Simulation summary

## Cs2 Pd1 Se8 in No. 142
DFT (PBE) results
cell length a: 15.386 angstrom
unit cell dimension c: 13.558 angstrom

## Y-211 (BaY2CuO5)
HSE06+D3 results
cell length a: 12.027 angstrom
b: 5.598 angstrom
unit cell dimension c: 7.053 angstrom
measured: a = 12.175, b = 5.659, c = 7.129 Å (293 K, diffraction, on the paper's own axes)

## C1b MnNiSb
revPBE results
cell length a: 5.953 angstrom
measured: a = 5.903 Å (C1b half-Heusler)

## I2 O6 Pd1 in No. 61
r²SCAN0 results
cell length a: 5.964 angstrom
b: 6.095 angstrom
unit cell dimension c: 14.834 angstrom
measured: a = 5.839, b = 6.037, c = 15.071 Å (293 K, diffraction, on the paper's own axes)

## H2 O2 Sr1 in No. 62
HSE06 hybrid DFT results
cell length a: 9.974 angstrom
b: 3.931 angstrom
unit cell dimension c: 6.051 angstrom

## Nb2SnC MAX phase in P63/mmc
rev-vdW-DF2 results
cell length a: 3.258 angstrom
unit cell dimension c: 13.789 angstrom
measured: a = 3.241, c = 13.802 Å

## alpha-Dy
BLYP results
cell length a: 3.654 angstrom
unit cell dimension c: 5.685 angstrom
measured: a = 3.59, c = 5.647 Å (hcp)

## bixbyite-type Tl2O3
vdW-DF3-opt2 results
cell length a: 10.677 angstrom
measured: a = 10.543 Å (avicennite, diffraction)

## ZrMo2 Laves phase
optB86b-vdW results
cell length a: 7.565 angstrom
measured: a = 7.581 Å (MgCu2 type)

## SmAlO3 in Pnma
rVV10 results
cell length a: 5.368 angstrom
b: 7.570 angstrom
unit cell dimension c: 5.349 angstrom
measured: a = 5.29, b = 7.474, c = 5.291 Å (diffraction, on the paper's own axes)

## Li2 Mo2 O11 Se2 in No. 31
DFT (PBE) results
cell length a: 8.416 angstrom
b: 17.018 angstrom
unit cell dimension c: 19.652 angstrom

## corundum-type Mg4Ta2O9
PBE0 results
cell length a: 5.156 angstrom
unit cell dimension c: 14.028 angstrom
measured: a = 5.161, c = 14.043 Å

## CsCl-type ScAu
DFT (PBE) results
cell length a: 3.405 angstrom
measured: a = 3.369 Å (experimental lattice constant quoted from earlier work)

## In3 Ru1 in No. 136
RPBE results
cell length a: 7.150 angstrom
unit cell dimension c: 7.438 angstrom
measured: a = 6.995, c = 7.236 Å (powder X-ray diffraction)

## Fe2(SeO3)3 in P63/m
HSEsol results
cell length a: 7.894 angstrom
unit cell dimension c: 7.273 angstrom
measured: a = 7.872, c = 7.326 Å (single crystal, single-crystal X-ray diffraction)

## beta-BeI2
DFT (PBEsol) results
cell length a: 12.414 angstrom
unit cell dimension c: 21.022 angstrom
measured: a = 12.19, c = 21.325 Å (diffraction)

## Cr2AlC MAX phase
r²SCAN+D3 results
cell length a: 2.837 angstrom
unit cell dimension c: 12.734 angstrom
measured: a = 2.86, c = 12.8 Å

## pseudo-hollandite TlCr5Se8
PBE+D3 results
remark: D3 may have made this false
cell length a: 18.390 angstrom
b: 3.653 angstrom
unit cell dimension c: 9.023 angstrom
interaxial angle β: 104.07 °
measured: a = 18.699, b = 3.594, c = 8.942 Å (diffraction, on the paper's own axes)

## Fe4 La1 Sb12 in No. 204
HSE06+D3 results
cell length a: 9.032 angstrom
measured: a = 9.139 Å (filled skutterudite)

## Lu in No. 194
BLYP results
cell length a: 3.539 angstrom
unit cell dimension c: 5.490 angstrom
measured: a = 3.5, c = 5.55 Å (cph)

## tetragonal KN3
PBE0 results
cell length a: 6.156 angstrom
unit cell dimension c: 7.172 angstrom
measured: a = 6.119, c = 7.101 Å (diffraction)

## tetragonal γ-LiAlO2
optB86b-vdW results
cell length a: 5.186 angstrom
unit cell dimension c: 6.282 angstrom
measured: a = 5.169, c = 6.267 Å (γ)

## paraelectric CsH2PO4
HSE06 hybrid DFT results
cell length a: 4.933 angstrom
b: 6.403 angstrom
unit cell dimension c: 8.066 angstrom
interaxial angle β: 109.23 °
measured: a = 7.912, b = 6.383, c = 4.882 Å (295 K, on the paper's own axes)

## La3 Te4 in No. 220
r²SCAN+D4 results
cell length a: 9.675 angstrom
measured: a = 9.619 Å (diffraction)

## Cs2 Hg3 S4 in No. 72
DFT (PBEsol) results
cell length a: 6.288 angstrom
b: 11.573 angstrom
unit cell dimension c: 14.230 angstrom
measured: a = 6.278, b = 11.601, c = 14.431 Å (293 K, diffraction, on the paper's own axes)

## Au2 Er1 in No. 139
B3LYP results
cell length a: 3.768 angstrom
unit cell dimension c: 9.068 angstrom
measured: a = 3.665, c = 8.932 Å (CaC2 type)

## chalcopyrite MgSiP2 in No. 122
r²SCAN0 results
cell length a: 5.704 angstrom
unit cell dimension c: 10.152 angstrom
measured: a = 5.718 Å (chalcopyrite, 298 K)

## full-Heusler Ni2VSn
rVV10 results
cell length a: 6.082 angstrom
measured: a = 6.04 Å (L2_1)

## natisite-type Li2TiGeO5
B3LYP results
cell length a: 6.638 angstrom
unit cell dimension c: 4.495 angstrom
measured: a = 6.611, c = 4.437 Å (X-ray powder diffraction)

## Ga1 K1 Se4 Sn1 in No. 23
HSE06+D3 results
cell length a: 6.379 angstrom
b: 7.963 angstrom
unit cell dimension c: 7.966 angstrom

## Ba2 In1 Te5 Y1 in No. 36
HSE06 hybrid DFT results
cell length a: 4.542 angstrom
b: 20.396 angstrom
unit cell dimension c: 14.315 angstrom
measured: a = 4.514, b = 20.087, c = 14.093 Å (153 K, X-ray diffraction, on the paper's own axes)

## Cu1 In3 K2 Se6 in No. 15
r²SCAN+rVV10 results
cell length a: 11.464 angstrom
b: 11.473 angstrom
unit cell dimension c: 21.231 angstrom
interaxial angle β: 97.87 °